HSE06 predicts that BaTiV<sub>2</sub>O<sub>8</sub> (10-10) (space group P-3m1, no. 164) (14.3 Å film) has a surface energy of 1.18 J/m2.

HSE03 gives a titanium dopant on a tantalum site (Ti<sub>Ta</sub>) (site 1 of 2) in Ta<sub>4</sub>Cr<sub>3</sub>C<sub>7</sub> (space group R3, no. 146) (1 in 8) a density of states within about 0.4 eV of the Fermi level of 0.148 states/eV per atom, a spin polarisation near the Fermi level of 0.28 %, a net spin moment of the cell of 16.02 μB and a largest spin moment on one atom of 2.540 μB.

HISS gives a neutral fluorine monovacancy (V<sub>F</sub>) (next to 1 Cd) in CsK<sub>2</sub>CdF<sub>5</sub> (space group Immm, no. 71) (36-atom cell) a theoretical widest gap near the Fermi level of 4.757 eV, a theoretical gap between filled and empty levels of 1.640 eV, a net spin moment of the cell of 1 μB and a largest spin moment on one atom of 0.127 μB.

optPBE-vdW predicts that a lead dopant on an yttrium site (Pb<sub>Y</sub>) in ordered YAs<sub>0.5</sub>Sb<sub>0.5</sub> (space group R-3m, no. 166) (1 in 14) (remark: doubtful: it includes the strain energy of another functional's geometry) has a substitution energy of 3.49 eV.

vdW-DF-cx gives a neutral Ir-on-Y antisite in Y3Ir2In4 (space group P-6) (27-atom cell) a density of states within about 0.4 eV of the Fermi level of 0.541 states/eV per atom.

PET-OMAD-S (machine-learned potential) predicts that Mg<sub>4</sub>Y<sub>3</sub>Cu<sub>2</sub> (100) (space group C2/m, no. 12) (7.7 Å film) has a surface energy of 0.78 J/m2.

HSE06 predicts that the (100) surface of In5GaSb6 (space group C2) (13.7 Å film) (remark: doubtful: it includes the strain energy of another functional's geometry) has a surface energy of 0.43 J/m2.

PBEsol predicts that an iron dopant on a niobium site (Fe<sub>Nb</sub>) (7-fold site) in Nb<sub>5</sub>Se<sub>4</sub> (space group I4/m, no. 87) (1 in 15) has a substitution energy of 1.31 eV.

PBEsol+DMFT gives a neutral La-on-Fe antisite in C15 LaFe2 (space group Fd-3m) (24-atom cell) a largest lasting moment of a d shell in the paramagnet of 1.750 μB and a largest instantaneous moment of a d shell of 2.363 μB.

r²SCAN predicts that Sb substituting for P (next to 1 Nb and 5 Ta) in TaNbP2 (space group Pc) (1 in 16) has a substitution energy of 2.87 eV.

SevenNet-l3i5 (machine-learned potential) gives Fe<sub>4</sub>Ge (110) (space group I4/m, no. 87) (4.4 Å film) a surface energy of 2.35 J/m2.

HSE06 predicts that TaW2Mo (space group Fm-3m) (remark: doubtful: it includes the strain energy of another functional's geometry) has a formation energy of -0.07 eV/atom.

PBEsol predicts that UPtGa (space group P-62m, no. 189) has a formation energy of -0.54 eV/atom.

r²SCAN gives SbVO4 (space group Pbcn) (remark: doubtful: two programs disagree under PBEsol) an electron effective mass of 1.64 m_e.

PBEsol+DMFT predicts that a neutral sodium monovacancy (V<sub>Na</sub>) (site 1 of 2) in Na<sub>2</sub>CdMnCl<sub>6</sub> (space group R3, no. 146) (30-atom cell) has a largest lasting moment of a d shell in the paramagnet of 4.864 μB and a largest instantaneous moment of a d shell of 4.878 μB.

HSE06 predicts that K<sub>2</sub>PtSb<sub>2</sub> (100) (space group Cmcm, no. 63) (13.8 Å film) (remark: doubtful: the cells may differ in a second way, such as a distortion that only some of them made, so their differences needn't come from the stated change) has a theoretical band gap of 1.16 eV.

HISS gives ordered CdSe<sub>0.6</sub>Te<sub>0.4</sub> (100) (space group I-4m2, no. 119) (8.8 Å film) a theoretical smallest direct gap of 2.318 eV. Measurements on CdSe0.6Te0.4 (hexagonal, P63mc) find a band gap of 1.55 eV (film, optical absorption).

PBEsol gives a lithium dopant on a ruthenium site (Li<sub>Ru</sub>) in RuN<sub>2</sub> (space group Pnnm, no. 58) (1 in 8) a lattice constant a of 4.012 Å, a lattice constant b of 4.863 Å, a lattice constant c of 2.741 Å, a mean distance from the doped site to its 6 nearest neighbours of 2.183 Å and a change in volume per atom of 1.381 %.

MACE-MPA-0 (machine-learned potential) gives a neutral silicon monovacancy (V<sub>Si</sub>) (site 1 of 8) in HfTiNi<sub>2</sub>Si<sub>8</sub> (space group P1, no. 1) (36-atom cell, from the pure elements) (remark: doubtful: a label or description may not fit the structure that was computed) a formation energy of 0.39 eV.

HSE06 predicts that an yttrium dopant on a zirconium site (Y<sub>Zr</sub>) in ZrIr<sub>2</sub>In (space group P4/mmm, no. 123) (1 in 8) has a density of states within about 0.4 eV of the Fermi level of 0.266 states/eV per atom.

rev-vdW-DF2 predicts that Rh<sub>2</sub>Al<sub>3</sub> (space group P-3m1, no. 164) has a density of states within about 0.2 eV of the Fermi level of 0.575 states/eV per atom.

AK13 gives AgAl<sub>2</sub>In<sub>3</sub>Se<sub>8</sub> (space group P-4, no. 81) an electron effective mass of 0.41 m_e.

HSE06 predicts that Ba<sub>2</sub>AgCu (space group R3m, no. 160) has a density of states within about 0.2 eV of the Fermi level of 0.550 states/eV per atom and a mean Fermi velocity of 4.333 10⁵ m/s.

LDA gives SrSiO<sub>3</sub> (010) (space group Pna2<sub>1</sub>, no. 33) (11.3 Å film) an electron affinity of 1.35 eV.